DFT (PBE) predicts that face-centered cubic Pt (-1.5% biaxial strain parallel to (001)) has an atomic volume of 15 Å^3/atom. Experimentally, unstrained Pt (Fm-3m) has a volume of 15.08 Å³/atom (diffraction).